Simulation summary

According to HSE06, the SrAu5Zn (100) surface (I-4m2) (3.6 Å thick layer) has a D(E) averaged from about 0.2 eV below to about 0.2 eV above E_F of 0.312 states/eV per atom. According to r2SCAN, Ti12Sn3Pb (Imm2) has a ρ of 6.579 g/cc, a mean nearest-neighbour distance of 2.819 angstrom, an a of 5.750 angstrom, a b-axis lattice constant of 9.501 angstrom, a c lattice constant of 10.51 angstrom and a mean Sn–neighbor distance (12 nearest neighbors) of 2.944 angstrom. At the HSE06 level, a substitutional Re impurity at the Mo site in Mo2Ga2C (P6_3/mmc) (1-in-16 replacement) (remark: doubtful) shows a ΔE_sub of 0.57 eV. According to r2SCAN, the Nb5Au (100) surface (Cmmm) (6.9 Å thick layer) has a mean nearest-neighbour distance of 2.762 angstrom, a distance between the top and bottom atomic planes of the slab of 4.715 angstrom and a closest atom–atom distance of 2.734 angstrom. According to HSE06, the ordered Sn0.5Ge0.5Te (010) surface (Cm) (6.4 Å thick layer) has a calculated E_g^dir of 0.856 eV. At the MS-PBEl level, the full-Heusler ZrNi2In (110) surface (4.4 Å thick layer) shows a D(E) averaged from about 0.2 eV below to about 0.2 eV above E_F of 1.071 states/eV per atom. According to r2SCAN, the IrGe2 (110) surface (Fm-3m) (8.4 Å thick layer) has a γ_surf of 1.14 J m-2. According to r2SCAN, BaPt4Al4 (I4/m) has an atomic volume of 19.8 Å³ per atom. According to PBEsol, CdPbAsP (Cc) has an incompressibility of 53 GPa. According to MACE-MPA-0 (machine-learned potential), Ta4CN (C2/m) has a heat of formation of -0.73 eV/atom. According to r2SCAN, a neutral Mg vacancy in MgPt2Ga (I4/mmm) (32-atom cell, μ_i = μ_i(pure element)) has a defect formation enthalpy ΔH_f of 1.60 eV. According to PBEsol+DMFT, the FeGa2Al6 (10-10) surface (P-62m) (12.1 Å thick layer) has a calculated band gap E_g of 0.00 eV. When YPo (Fm-3m) is measured, the volume is 30.53 Å³/atom (diffraction). According to PET-MAD-S 1.6 (machine-learned potential), YPo (Fm-3m) has an atomic volume of 31.7 Å³ per atom. At the PET-OMat-S+D3(BJ) (machine-learned potential) level, a neutral Ga-on-Br antisite (site 1 of 2) in AgGaBr2I2 (P1) (30-atom cell, μ_i = μ_i(pure element)) shows a defect formation enthalpy ΔH_f of 2.62 eV. According to SCAN, a neutral Ni-on-B antisite in Ni2B (Fm-3m) (24-atom cell) has a D(E) averaged from about 0.4 eV below to about 0.4 eV above E_F of 0.542 states/eV per atom. At the PBEsol level, ordered Mg0.25Zn0.75S0.5Se0.5 (Pmm2) shows a harmonic mean of the directional hole effective masses of 0.398 m₀. According to TM, Cu10Zn8InSn (I4/mmm) (remark: doubtful: it includes the strain energy of another functional's geometry) has a heat of formation of -0.07 eV/atom. According to MACE-MPA-0 (machine-learned potential), MgIn2P2 (P6_3/mmc) has an incompressibility of 58 GPa. At the PBEsol level, the ordered Mg0.5Cd0.5S0.5Se0.5 (010) surface (Pmc2_1) (7.2 Å thick layer) shows a γ_surf of 0.35 J m-2. According to vdW-DF2, RhCu8 (I4/mmm) has a D(E) averaged from about 0.2 eV below to about 0.2 eV above E_F of 0.406 states/eV per atom. At the TM level, WPt12Cu3 (P4/mmm) (remark: doubtful: it includes the strain energy of another functional's geometry) shows a heat of formation of -0.15 eV/atom. At the revPBE0 level, Cd2Hg3Zn2Te7 (Cm) shows a calculated largest energy gap near the Fermi level of 1.202 eV and a calculated highest occupied to lowest unoccupied eigenvalue gap of 1.202 eV. According to vdW-DF-C09, a substitutional Cu impurity at the Rh site (next to 1 P) in ordered RhNiAs0.5P0.5 (P4mm) (1-in-8 replacement) has a D(E) averaged from about 0.4 eV below to about 0.4 eV above E_F of 0.394 states/eV per atom. At the r2SCAN+rVV10 level, the Ca3IrAl3Si2 (10-10) surface (P-62m) (17.8 Å thick layer) shows a D(E) averaged from about 0.2 eV below to about 0.2 eV above E_F of 0.585 states/eV per atom. At the PBEsol level, a neutral Rh vacancy (11-fold site) in SrRh6GeAs3 (P-6m2) (33-atom cell, μ_i = μ_i(pure element)) shows a defect formation enthalpy ΔH_f of 1.43 eV. At the PBEsol level, a substitutional Pt impurity at the Fe site in FeMnAl2 (P4/mmm) (1-in-8 replacement) shows a D(E) averaged from about 0.4 eV below to about 0.4 eV above E_F of 0.824 states/eV per atom, a spin polarization near the Fermi level of -37.14 %, a total magnetic moment per cell of 17.8 μB and a largest local spin magnetic moment μ_spin of 2.244 μB. At the PBEsol level, a neutral Ti vacancy in Ti2Ir3Pt3 (Pmmm) (32-atom cell, μ_i = μ_i(pure element)) shows a defect formation enthalpy ΔH_f of 4.67 eV. At the vdW-DF-C09 level, TiMoN (P4/nmm) shows a D(E) averaged from about 0.4 eV below to about 0.4 eV above E_F of 0.567 states/eV per atom. At the SevenNet-l3i5 (machine-learned potential) level, ordered Ta0.25Nb0.75NO (C2) shows a VRH shear modulus G of 43.34 GPa, an E_Hill of 120.8 GPa, a Γ-point frequency of the computational cell's topmost phonon branch of 827.8 cm-1, a ΔH_mix relative to TaNO (I41md) and NbNO (I41md) of -0.146 meV per atom, a Poisson's ratio (Hill) of 0.394 and a polycrystalline longitudinal elastic wave velocity v_l of 6.470 km s⁻¹. At the PBEsol level, a substitutional Nb impurity at the Se site in magnesium selenate (I-4) (1-in-8 replacement) shows a ΔE_sub of -3.88 eV. According to r2SCAN+SOC, the Sc4AgZn (101) surface (P4/mmm) (9.4 Å thick layer) has a γ_surf of 1.53 J m-2. According to MACE-MPA-0 (machine-learned potential), a substitutional Al impurity at the Zn site (site 1 of 3) in Mg2Zn5O7 (C2/m) (1-in-15 replacement) has a ΔE_sub of -2.48 eV.